First-principles data

DFT-PBEsol gives alpha-wolfram (+2% isotropic strain within the (001) plane) a mean atomic volume of 16.1 Å3/atom. In the lab, unstrained W (Im-3m) shows a volume of 15.85 Å³/atom (diffraction).